DFT results

## MoV2Se4Te2 (No. 187)
HSE06 hybrid DFT results
remark: doubtful: it includes the strain energy of another functional's geometry
formation energy: -0.68 eV per atom

## VS2H (No. 160)
GW (G0W0@HSE06) results
calculated band gap: 1.96 eV

## GaNi6Mn (No. 123), -1.6% [001] uniaxial strain
LAK results
remark: doubtful
strain energy: 0.711 meV/atom
uniaxial stress (tension positive): -1.309 GPa

## SnTe (No. 62), +1% strain along the [010] axis, no transverse cell relaxation
HSE06 hybrid DFT results
calculated band gap: 0.61 eV
lab value: unstrained SnTe (phase not stated): band gap = 0.3 eV (4 K, approximate)

## Ni3Mo (No. 194)
GGA-PBEsol results
formation energy: -0.06 eV per atom

## VNbI6 (No. 162)
LAK results
magnetic moment per atom: 0.25 μ_B/atom

## Cd3Zn2Se4Te (R3m)
r2SCAN meta-GGA results
calculated band gap: 0.31 eV

## C6H14F2N2O10Sn2 (P-1), at 2 GPa
rVV10 results
calculated minimum direct band gap: 2.734 eV

## Sc4CP2 (I4/mmm)
GGA-PBEsol results
formation energy: -1.02 eV per atom

## CV2 (No. 164), biaxially strained by +2% in the (11-20) plane
GGA-PBEsol results
volume per atom: 10.9 Å³ per atom
lab value: unstrained CV2 (Pbcn): volume = 10.99 Å³/atom (diffraction)

## AuNi9Sb2 (No. 123)
SevenNet-l3i5 (machine-learned potential) results
remark: without LO-TO splitting
maximum zone-center phonon frequency (no LO-TO splitting): 226 cm⁻¹

## GeSi5 (P-3m1), -2% uniaxial strain along [0001]
Tersoff (force field) results
remark: without LO-TO splitting
maximum zone-center phonon frequency (no LO-TO splitting): 543 cm⁻¹

## HgAlBSnO6 (No. 146)
r2SCAN meta-GGA results
remark: doubtful: it includes the strain energy of another functional's geometry
formation energy: -1.92 eV per atom

## Cu2SiSe4 (No. 121)
SevenNet-0 (machine-learned potential) results
Hill shear modulus: 10.66 GPa
polycrystalline Young's modulus (Hill): 29.11 GPa
C11: 40.47 GPa
C12: 31.35 GPa
C13: 33.11 GPa
C33: 53.44 GPa

## Mg2BaO3 (No. 71)
r2SCAN meta-GGA results
volume per atom: 13.2 Å³ per atom

## NbMo2VS8 (No. 10)
r2SCAN meta-GGA results
formation energy: -0.79 eV per atom

## IrAl2 (No. 141)
MACE-MPA-0 (machine-learned potential) results
minimum optical phonon frequency ω_min at the Γ point (imaginary modes negative): 24.57 cm⁻¹

## Ba2SbBr (No. 166)
EV93 results
average electronic part of the relative permittivity: 5.737
directionally averaged long-wavelength refractive index: 2.395

## VSn3S2Se6 (No. 156)
r2SCAN-L results
magnetic moment per atom: 0.09 μ_B/atom

## Rb2LaBiS4 (P2/m), at 1 GPa
PET-OMat-S (machine-learned potential) results
volume per atom: 29.5 Å³ per atom

## SnSeO (No. 144)
DD-r2SCANH results
calculated band gap: 2.49 eV

## Lu2WMo (P4mm), on the lattice of Sc2WMo
BEEF-vdW results
DOS within ~0.2 eV of EF: 0.763 states/eV per atom
average Fermi velocity: 3.700 10⁵ m/s

## Al6N3PAs2 (No. 156)
SG4 results
DOS within ~0.4 eV of EF: 0.082 states/eV per atom

## ordered Cd0.75Zn0.25Se0.75Te0.25 (No. 6)
Stillinger-Weber (force field) results
remark: without LO-TO splitting
maximum zone-center phonon frequency (no LO-TO splitting): 302 cm⁻¹

## ordered Mg0.25Zn0.75S0.5Te0.25Se0.25 (No. 6)
GGA-PBEsol results
volume per atom: 22.9 Å³ per atom

## Ga2CrTeO8 (Cmmm)
HSE06 hybrid DFT results
calculated band gap: 2.11 eV

## Kr (No. 194)
MS-B86bl results
electron effective mass: 0.55 mₑ
lab value: Kr (solid, Fm-3m): electron mass = 0.5 m_e (from Wannier series of methyl iodide impurity, impurity absorption spectra)

## Ni4AsN7 (R3)
GGA-PBEsol results
volume per atom: 9.1 Å³ per atom

## face-centered cubic Ar
r2SCAN+D3(BJ) results
volume per atom: 37.1 Å³ per atom

## AlIn3YN5 (No. 44)
HSE06 hybrid DFT results
volume per atom: 14.8 Å³ per atom

## Al2In4PAs5 (No. 156)
PET-OMat-S+D3(BJ) (machine-learned potential) results
compression modulus: 61 GPa

## ordered In0.75Ga0.25As0.5Sb0.5 (No. 25)
GGA-PBEsol results
formation energy: -0.12 eV per atom